Calculated properties

Crystal  Space group  Case  Functional  Remark  Result  experiment
HgZnSe<sub>2</sub>  P-4m2, No. 115  -  hybrid DFT (HSE06)  -  computed largest gap near E<sub>F</sub> 0.855 eV; computed HOMO-LUMO gap 0.855 eV  -
Ag<sub>2</sub>Bi<sub>2</sub>O<sub>2</sub>SSe  P4mm, No. 99  substitutional Te impurity at the S site, sublattice concentration 1/4  r2SCANh  -  computed largest gap near E<sub>F</sub> 1.310 eV; computed HOMO-LUMO gap 1.310 eV  -
BaBiO<sub>3</sub>  R3, No. 146  substitutional Sn impurity at the Bi site (site 2 of 2), sublattice concentration 1/8  DFT-LDA  -  computed largest gap near E<sub>F</sub> 1.333 eV  -
beta-Al<sub>2</sub>TiO<sub>5</sub>  -  substitutional Hf impurity at the Ti site, sublattice concentration 1/6  DFT-LDA  -  computed largest gap near E<sub>F</sub> 3.095 eV; computed HOMO-LUMO gap 3.095 eV  -
InAl<sub>4</sub>P<sub>5</sub>  I-4m2, No. 119  -  rVV10  -  computed largest gap near E<sub>F</sub> 1.567 eV; computed HOMO-LUMO gap 1.567 eV  -
Y2ZnGeN4  Pm  S substituting for N (next to 2 Ge), 1 in 16  DFT-LDA  -  computed largest gap near E<sub>F</sub> 0.623 eV; computed HOMO-LUMO gap 0.000 eV  -
Na3AsSe3  R3c  Ge substituting for As, 1 in 4  DFT (PBEsol)  -  computed largest gap near E<sub>F</sub> 0.928 eV; computed HOMO-LUMO gap 0.189 eV  -
YZn3N3  P63/mmc  As substituting for N (6-fold site), 1 in 18  DD-RSH-CAM  -  computed largest gap near E<sub>F</sub> 1.865 eV; computed HOMO-LUMO gap 1.865 eV  -
ε-InSe  -  substitutional Cl impurity at the Se site (site 1 of 2), sublattice concentration 1/16  PBEsol+D3  doubtful: the moment doesn't fit the electron count, so bands are partly filled on this k-mesh  computed largest gap near E<sub>F</sub> 0.271 eV; computed HOMO-LUMO gap 0.000 eV  undoped InSe (P-6m2): band gap 1.31 eV (4 K, near-band-edge photoluminescence peak)
FeZrBr<sub>6</sub>  C2/m, No. 12  substitutional Te impurity at the Br site (site 2 of 2), sublattice concentration 1/24  DD-r2SCANH  -  computed largest gap near E<sub>F</sub> 1.594 eV; computed HOMO-LUMO gap 1.594 eV; total spin magnetic moment of the cell 1 Bohr magnetons  -
Cd<sub>4</sub>ZnS<sub>5</sub>  I-4, No. 82  substitutional As impurity at the S site (next to 4 Cd), sublattice concentration 1/15  DD-PBE0  -  computed largest gap near E<sub>F</sub> 0.927 eV; computed HOMO-LUMO gap 0.630 eV; total spin magnetic moment of the cell 1 Bohr magnetons; highest spin magnetic moment among all atomic sites 0.287 Bohr magnetons  -
tetragonal scheelite BiVO<sub>4</sub>  I4<sub>1</sub>/a, No. 88  substitutional Zr impurity at the vanadium site, sublattice concentration 1/4  MS0  -  computed largest gap near E<sub>F</sub> 2.006 eV; computed HOMO-LUMO gap 0.000 eV  -